DFT results

Sn2Ge2SSe3 [Pm]; r²SCAN+rVV10; electron band mass: 0.38 m_0
Mg4HfN4 [P-43m]; PET-OMAD-S (machine-learned potential) (remark: without LO-TO splitting); ω_max(Γ): 675 cm-1
Co2WMoO8 [P2]; PET-OMat-S (machine-learned potential); volume per atom: 11.3 Å^3/atom
Ti7C3N4 [I4mm], P = 3 GPa; DFT (PBEsol); ΔV/V_0: -1.024 %
copper indium oxide [P3m1], P = 4 GPa; revPBE; calculated E_gap: 0.00 eV
cementite (iron carbide) [Pnma]; DFT (PBEsol); volume per atom: 9.0 Å^3/atom; vs measured: volume 9.66 Å³/atom (20 K, diffraction)
vanadium dioxide, freestanding sheet; DFT (PBEsol); mean distance to the closest neighbouring atom: 1.930 angstrom; vertical height h between the lowest and highest atoms: 2.254 angstrom; cell parameter a: 2.713 angstrom; average distance from the V site to its 6 nearest neighbors: 1.930 angstrom
GaAlO3 [Cm], +2% biaxial strain in the (100) plane; PET-OMat-S (machine-learned potential); strain energy: 6.447 meV per atom; avg. in-plane stress (+ = tension): 4.882 GPa
ZrSiC2 [P63mc]; DFT (PBE); volume per atom: 13.4 Å^3/atom
ordered Zr0.5Ti0.5Si2 [F222]; DFT (PBEsol); formation energy per atom: -0.63 eV/atom
Ag3Ga5 [Amm2]; PET-OMat-S (machine-learned potential); K_0: 56 GPa
PbZnSeTe [P3m1]; MACE-MPA-0 (machine-learned potential); volume per atom: 34.0 Å^3/atom
trigonal Te [P3121]; DFT (PBEsol); volume per atom: 32.0 Å^3/atom; vs measured: volume 34.00 Å³/atom (diffraction)
Hf2ZrTi2N5 [Cm], biaxial ε_∥ = +1.2%, (010) plane; PET-OMat-S (machine-learned potential); volume per atom: 11.2 Å^3/atom
W2MoS4Se2, sheet; DFT (PBEsol) (remark: doubtful); conduction band minimum below the vacuum level: 4.05 eV
germanium disulfide, freestanding sheet, uniaxial strain of +3% in the sheet plane, transverse to the shortest primitive vector; WC; calculated direct band gap: 1.467 eV
ordered Mg0.25Zn0.75O [Cc]; GLLB-SC; calculated direct band gap: 3.264 eV; vs measured: Mg0.25Zn0.75O (alloy, wurtzite, P63mc): band gap 3.8 eV (film, 300 K, optical absorption)
sodium bromide [Pm-3m]; DFT (PBEsol); electron band mass: 0.29 m_0
LiRuCd2 [Fm-3m]; DFT (PBE); average Fermi velocity: 4.324 10⁵ m/s; shear modulus (VRH average): 31.59 GPa; Young's modulus E in the Hill approximation: 84.48 GPa; C11: 103.1 GPa; C12: 78.17 GPa; C44: 57.70 GPa
simple cubic bismuth; DFT (PBEsol); C44: 4.60 GPa; ν_H: 0.351; vs measured: Bi (rhombohedral): Poisson's ratio 0.33 (polycrystal, derived from measured elastic moduli)
KLiNb2O6 [R3m], ordered, space group R3m, 70% unlike pairs; DFT (r2SCAN); directional harmonic mean hole mass ⟨1/m_h*⟩⁻¹: 2.118 m_0; relative energy vs. R3 ordering: 227.1 meV per atom
Zn2InGaAl2O8 [Pm]; MACE-MPA-0 (machine-learned potential); volume per atom: 11.1 Å^3/atom
Cd2OS [P3m1], biaxial ε_∥ = +3.6%, (0001) plane; PET-OMat-S+D3(BJ) (machine-learned potential); strain energy: 14.46 meV per atom; avg. in-plane stress (+ = tension): 2.978 GPa
InAlSb2 [Pmn21]; DFT (PBEsol); calculated direct band gap: 0.475 eV